Compound; Symmetry; System; experiment; Method; Remark; Average volume per atom [Å³ per atom]
tetragonal Sr₂CuInO₃Se; P4/nmm; -; -; r2SCAN; -; 16.8
rhombohedral RbK₂ScCl₆; R3̄; +1.5% uniaxial strain along [11-20]; -; LDA; -; 29.2
trigonal RaMgPH; P3m1; -0.5% biaxial strain in the (0001) plane; -; r2SCAN; -; 22.8
cubic Cs₂NaCaF₆; Fm3̄m; at 6 GPa; -; optB88-vdW; -; 16.4
tetragonal ZrVNi₂Ge₄; P4mm; -; -; HSE06; doubtful; 15.1
cubic Mg₄Te₃Se; Pm3̄m; -; -; r2SCAN; -; 24.9
monoclinic ZrTiSe₄; P2/m; -1% uniaxial strain along [010]; unstrained ZrTiSe4 (P2/m): volume 23.13 Å³/atom (diffraction); rVV10; -; 24.1
rhombohedral TiP₂S₆; R3; -; TiP2S6 (Fdd2): volume 24.13 Å³/atom (diffraction); optB88-vdW; -; 22.2
monoclinic LiSeSbS; Pm; -; -; HSE06; -; 23.6
tetragonal Pt₅InGe; P4/mmm; -; -; TM; -; 16.1
trigonal GeSi₅; P3m1; at 0.5 GPa; -; PET-MAD-S 1.6 (machine-learned potential); -; 20.4
Cd2GeSiP4; I-4; -; -; r2SCAN; -; 21.8
InGaBP3; P63mc; -; -; r2SCAN; -; 19.0
SrPb2Br5Cl; Cm; -; -; PBEsol; -; 33.5
monoclinic Mg₂HfS₃O; Cm; -; -; HSE06; -; 21.2
LiBa2TiO6; Fm-3m; -; -; MACE-MPA-0 (machine-learned potential); -; 13.8
hexagonal Ni₂AgSn; P6₃/mmc; -; -; LDA; -; 14.4
orthorhombic IrCu₂Al₃; Cmmm; -; -; HSE06; -; 13.2
tetragonal In₃BN₂P₂; P4̄m2; -0.75% biaxial strain in the (001) plane; -; TM; -; 16.5
trigonal Hf₃C₂N; P3̄m1; -; -; LDA; -; 11.7
Hf2GeN; P63/mmc; -; -; HSE03+SOC; -; 15.2
orthorhombic La₂GaSi₂; Immm; -; -; PBEsol; -; 22.7
tetragonal Sc₄In₂C; I4/mmm; -; -; PBEsol; -; 20.8
hexagonal Ti₃In₃Al₂; P6̄2m; -; -; LDA; -; 17.6